Au4Ag [C2/m], +1% uniaxial strain along [010] by PET-OMAD-S (machine-learned potential) => average volume per atom 16.9 A^3/atom
CdS₂SeZn₂ [P3m1, trigonal], (0001) in-plane biaxial strain of +2.4% by Stillinger-Weber (force field) => average volume per atom 22.9 A^3/atom
AlCo₃ [P3̄m1, trigonal], -3% uniaxial strain parallel to [112̄0] by MACE-MPA-0 (machine-learned potential) => average volume per atom 11.5 A^3/atom
CHfSiO6 [P1] by PBEsol => average volume per atom 11.8 A^3/atom
TiWO5 [Amm2], -1.6% uniaxial strain along [010] by MACE-MPA-0 (machine-learned potential) => average volume per atom 13.5 A^3/atom
GeHfRh [P6̄2m, hexagonal] by PET-OMAD-S (machine-learned potential) => average volume per atom 16.0 A^3/atom
AsGa₃Sb₂ [P3m1, trigonal], (0001) in-plane biaxial strain of +1.5% by MACE-MPA-0 (machine-learned potential) => average volume per atom 28.4 A^3/atom
bcc iron by SevenNet-l3i5 (machine-learned potential) => average volume per atom 11.5 A^3/atom [experimental value: volume 11.84 Å³/atom (diffraction)]